When cubic ReO3 (-1% isotropic strain within the (111) plane) is calculated with PBEsol, the average band velocity magnitude at E_F is 8.860 10⁵ m/s, the direction-averaged Drude plasma frequency is 5.867 eV, the ab-plane unscreened plasma frequency is 5.840 eV, the c-axis unscreened plasma energy is 5.919 eV, the direction-averaged resistivity scaling figure of merit (ρ_0λ) is 12.83 10⁻¹⁶ Ω m² and the in-plane ρ_0 × λ (⊥ c) is 12.88 10⁻¹⁶ Ω m². As measured, ReO3 (Pm-3m) has a plasma energy of 5.5 eV (by Drude analysis of optical data, on a bulk sample). As measured, unstrained ReO3 (Pm-3m) has a plasma energy of 5.5 eV. When D022 VAl3 (space group I4/mmm) (at 12 GPa) is calculated with PBE, the average band velocity magnitude at E_F is 2.244 10⁵ m/s.